DFT results

| formula | symmetry | system | method | remark | result | observed |
|---|---|---|---|---|---|---|
| Na4Ag2SbAs | Amm2 | - | r²SCAN | - | computed E_g 0.95 eV | - |
| ordered Hf0.5Zr0.5S2 | C2/m | 2D form, 2-layer-thick film | SevenNet-l3i5+D3(BJ) (machine-learned potential) | - | energy of cleavage 0.40 J m⁻² | - |
| diamond-cubic Ge | - | - | GGA-PBE | - | cell parameter a 5.768 Å | a = 5.66 Å |
| orthorhombic GeS | - | 2D form, 2-layer-thick film | vdW-DF-cx | - | VBM depth below vacuum 4.99 eV | GeS (orthorhombic layered, Pnma): ionisation energy = 5.74 eV (XPS) |
| LiPd | P-6m2 | neutral missing lithium atom, 36-atom host supercell | GGA-PBEsol | - | N(E) within ~0.4 eV of E_F 0.318 states/eV per atom | - |
| Pt5AgCu3Al3 | P2/m | neutral missing copper atom (next to 4 Al and 8 Pt), 24-atom host supercell, chemical potentials taken from the elemental phases | GGA-PBEsol | - | energy of formation 1.20 eV | - |
| Mn2IrCoGe2 | P-6m2 | Ru substituting for Ir, 1 in 6 | r²SCAN | - | N(E) within ~0.4 eV of E_F 0.491 states/eV per atom; spin polarization around the Fermi energy -13.45 %; total spin moment m_s of the cell 47.71 μ_B; largest single-site spin moment (m_max) 3.516 μ_B | - |
| Zr2InC MAX phase | P6_3/mmc | neutral nitrogen interstitial, 32-atom host supercell | r²SCAN | - | N(E) within ~0.4 eV of E_F 0.317 states/eV per atom | - |
| periclase (MgO) | - | neutral missing oxygen atom, O-rich limit, 32-atom supercell | GGA-PBEsol | - | energy of formation 6.82 eV | - |
| BaCu2As2 | I4/mmm | Sn substituting for As, 1 in 10 | SevenNet-l3i5 (machine-learned potential) | - | energy of substitution 0.34 eV | - |
| TiSSe | P6_3mc | 2D form, 2-layer-thick film | PBE+D3(BJ) | doubtful | E_vac − E_F 5.38 eV | - |
| Cu5Zn | P-3m1 | - | GGA-PBEsol | - | N(E) within ~0.2 eV of E_F 0.298 states/eV per atom | - |
| SnWO5 | Pm | vanadium at the tungsten position (site 1 of 2), 1 out of 4 | HSE | doubtful | total spin moment m_s of the cell 0.002 μ_B; largest single-site spin moment (m_max) 0.132 μ_B | - |
| VNbC2 | R-3m | neutral vanadium antisite on the niobium site, 28-atom host supercell | GGA-PBE | - | N(E) within ~0.4 eV of E_F 0.489 states/eV per atom | - |
| MnP-type NiSi | - | - | r²SCAN | - | N(E) within ~0.4 eV of E_F 0.268 states/eV per atom | - |
| ZrVC2 | P4/mmm | neutral missing carbon atom (next to 4 V and 2 Zr), referenced to the elemental phases, 32 atoms per supercell, biaxial ε_∥ = +1.5% in (001) | GGA-PBEsol | - | energy of formation -1.50 eV | - |
| LaLuAl2O6 | Imm2 | - | GGA-PBE | doubtful: it includes the strain energy of another functional's geometry | ΔE_f -3.19 eV atom⁻¹ | - |
| Rb2CaH4 | - | film with its surfaces parallel to the (001) planes, ≈15 Å thick, H → Br substitution at the outermost H sites | r²SCAN | - | computed minimum direct energy gap 4.339 eV | - |
| Cd2AsCl | P3m1 | - | GGA-PBEsol | - | ΔE_f -0.32 eV atom⁻¹ | - |
| MnFe2Co2 | Immm | (001) face, 18.4 Å thick film | GGA-PBEsol | doubtful | E_vac − E_F 4.41 eV | - |
| LiSc2Pt | Fm-3m | titanium at the scandium position, 1 out of 16 | r²SCAN | - | N(E) within ~0.4 eV of E_F 0.598 states/eV per atom | - |
| ordered Mg0.25Zn0.75O | R3m | - | HSEsol | - | computed E_g 2.68 eV | Mg0.25Zn0.75O (alloy, P63mc): band gap = 3.83 eV (film, optical absorption) |
| Hg2SiO4 | Fddd | 2D form, 2-layer-thick film | LAK | - | electron affinity 3.97 eV | - |
| AlCu | P4/mmm | - | EAM (force field) | doubtful: the cell and its end members may not have kept one structure | ΔH_mix from the Fm-3m end members Cu and Al -255.4 meV/atom | - |